First-principles data

Compound  Symmetry  Case  Theory  Remark  Result  experimental value
AuZr2B2  Cmmm  (110) face, 12.2 Å slab  DFT (r2SCAN)  -  density of states within about 0.2 eV of the Fermi level 0.436 states/eV per atom  -
BaNiF6  -  (11-20) film, about 11 Å thick  BEEF-vdW  -  electron affinity 7.68 eV  -
Ni4Nb5P4  P-1  As_P, 1/8 substitution  r2SCAN+rVV10  -  density of states within about 0.4 eV of the Fermi level 0.465 states/eV per atom  -
HfCuInSe3  Cmcm  Pb_In, 1/6 substitution  hybrid DFT (HSE06)  -  calculated gap between filled and empty levels 0.000 eV; largest spin moment on one atom 0.116 μB  -
ZrBr2I2  P-1  Ta_Zr, 1/6 substitution  r2SCAN+D3(BJ)  -  net spin moment of the cell 1 μB; largest spin moment on one atom 0.635 μB  -
PbBPO5  P3221  -  hybrid DFT (HSE06)  -  lattice constant a 6.942 Å; lattice constant c 6.885 Å; density 5.704 g/cm³; mean distance to the nearest neighbour 1.616 Å; mean distance from Pb to its 10 nearest neighbours 2.756 Å  a = 6.91, c = 6.871 Å (X-ray diffraction)
Zn4CdMgTe6  P3m1  neutral v_Cd, 48-atom supercell, referenced to the pure elements  DFT (r2SCAN)  doubtful  formation energy 2.46 eV  -
Au3Na2KAs2  R-3m  neutral v_K, 32-atom supercell, referenced to the pure elements  DFT-LDA  doubtful: it includes the strain energy of another functional's geometry  formation energy 2.49 eV  -
Cu3Ni  P4/mmm  (110) face, 3.5 Å slab  DFT (PBEsol)  -  spin polarisation near the Fermi level -56.23 %; largest spin moment on one atom 0.391 μB  -
Cu3TlSe2  -  slab cut parallel to the (100) plane, ~14 Å thick  HSE12s  -  electron affinity 3.66 eV  -
InCaN  P4/nmm  neutral v_Ca, 24 atoms/cell  hybrid DFT (HSE06)  -  density of states within about 0.4 eV of the Fermi level 0.139 states/eV per atom  -
RuTi5  P63/mmc  (10-10) face, 9.4 Å slab  DFT (r2SCAN)  -  work function 3.85 eV  -
V3Ru4Zn  R-3m  (11-20) surface, 8.4 Å film  DFT (PBEsol)  -  surface energy 2.79 J/m2  -
PdMnTe4  C2/m  -  DFT (r2SCAN)  doubtful; without LO-TO splitting  highest zone-center phonon 218 cm-1  -
Cr31Sb  I-4m2  -  DFT (r2SCAN)  -  density of states within about 0.4 eV of the Fermi level 0.757 states/eV per atom  -
Ti7GdC8  P4/mmm  two solute atoms far from each other  hybrid DFT (HSE06)  doubtful: it includes the strain energy of another functional's geometry  interaction energy of the pair (negative for attraction) 0.056 eV  -
Al6Zn2Fe  P-62m  -  DFT (r2SCAN)  -  volume 14.5 Å³/atom  -
Al5RhRu4  P4/mmm  -  r2SCAN+SOC  -  density of states within about 0.2 eV of the Fermi level 0.631 states/eV per atom  -
RuV11  C2/m  Mn_V (site 1 of 5), 1/22 substitution  DFT (r2SCAN)  -  substitution energy -0.21 eV  -
Sr4PSbICl  P2/m  -  DFT (r2SCAN)  -  formation energy -1.73 eV/atom  -
Ni8Sb  I4/mmm  -  PET-OMat-S (machine-learned potential)  -  volume 11.7 Å³/atom  -
Ti2ZrHfN4  R-3m  (11-20) face, 6.2 Å slab  hybrid DFT (HSE06)  -  density of states within about 0.2 eV of the Fermi level 0.408 states/eV per atom  -
pyrite-type SnO2  -  Rh_Sn, 1/16 substitution  DFT-LDA  doubtful  calculated widest gap near the Fermi level 0.274 eV  undoped SnO2 (rutile, P42/mnm): band gap 3.62 eV (298 K)
GeSi3  P3m1  -  TPSSh  -  calculated widest gap near the Fermi level 0.923 eV; calculated gap between filled and empty levels 0.923 eV  -
Ta2PtS4Se2  -  Br_Se in a sheet, 1/10 substitution  hybrid DFT (HSE06)  doubtful  work function 5.25 eV  -
ZnGePAs  Cc  -  OFR2  doubtful: it includes the strain energy of another functional's geometry  formation energy -0.21 eV/atom  -
Sr2CaP4  Fdd2  (010) surface, 12.8 Å film  DFT (r2SCAN)  -  surface energy 0.58 J/m2  -
Nb3TiCN3  Pm-3m  neutral Nb_Ti, 32 atoms/cell  HISS  -  density of states within about 0.4 eV of the Fermi level 0.355 states/eV per atom  -
CeNi2Si2  I4/mmm  (100) surface, 4.0 Å film  hybrid DFT (HSE06)  -  density of states within about 0.2 eV of the Fermi level 0.645 states/eV per atom  -
Al2InN3  Pmn21  -  PET-MAD-S 1.6+D3(BJ) (machine-learned potential)  -  formation energy -1.11 eV/atom  -
Ga6Se5S  -  sheet  PBEsol+D3(BJ)  doubtful  ionization potential 5.73 eV  -
ZnPbTe2  R3m  -  rVV10  -  formation energy -0.23 eV/atom  -